First-principles data

We ran LDA on ilmenite-type NiMnO3 in R-3 and found that its computed band gap is 0.54 eV. When NiMnO3 (rhombohedral, R-3) is measured, the band gap is 2.2 eV (nanostructure, UV-visible absorption).
When Sn3SiGe4 in P3m1 is calculated with PBE, the lattice constant a is 4.255 Å, the lattice constant c is 14.20 Å, the density is 5.033 g/cm³, the mean distance to the nearest neighbour is 2.583 Å, the shortest distance from Sn to its first shell of neighbours is 2.640 Å and the longest distance from Sn to its first shell of neighbours is 2.772 Å.
We ran PBEsol on HfZr3O8 in I-42m (uniaxial [110] strain of +1.5%) and found that its mean transverse strain is -0.495 %.
When a sheet of SnMoS2Se2 is calculated with MACE-MPA-0 (machine-learned potential), the formation energy is -0.34 eV/atom.
We ran PBE on KScSTe in R3m (uniaxial [11-20] strain of -0.75%) and found that its mean transverse strain is 0.183 %.
We ran rev-vdW-DF2 on Mg3GeO4 in Cm and found that its computed smallest direct gap is 2.512 eV.
We ran PBE on B2 MnZn and found that its lattice constant a is 3.025 Å, its density is 7.215 g/cm³, its mean distance to the nearest neighbour is 2.620 Å, its shortest distance from Zn to its first shell of neighbours is 2.620 Å and its longest distance from Zn to its first shell of neighbours is 2.620 Å. In the lab, MnZn (Pm-3m) shows a = 3.07 Å (diffraction).
When Li7TaO6 in R3 (uniaxial [1-100] strain of +0.75%) is calculated with PBE (remark: doubtful), the electron effective mass is 2.48 m_e.
We ran rVV10 on Ga2NP in P-6m2 (remark: doubtful) and found that its density of states within about 0.2 eV of the Fermi level is 0.121 states/eV per atom.
When Pt4GeSi in C2/m is calculated with r2SCAN, the density of states within about 0.2 eV of the Fermi level is 0.235 states/eV per atom.
When AlB5N5Sb in Cm is calculated with PET-OMat-S+D3(BJ) (machine-learned potential), the formation energy is -0.84 eV/atom.
We ran MACE-MPA-0 (machine-learned potential) on TiWO5 in I4mm (pressure: 6 GPa) and found that its volume is 17.1 Å³/atom.